At the RPBE level, the (0001) surface of Ta2AlC MAX phase in P63/mmc shows an adsorption energy of atomic hydrogen at the GGA-RPBE level of -1.066 eV. Experimentally, AgGaO2 (Pna21) has a volume of 13.59 Å³/atom (293 K, diffraction). According to r2SCAN, beta-AgGaO2 has a volume of 13.6 Å³/atom.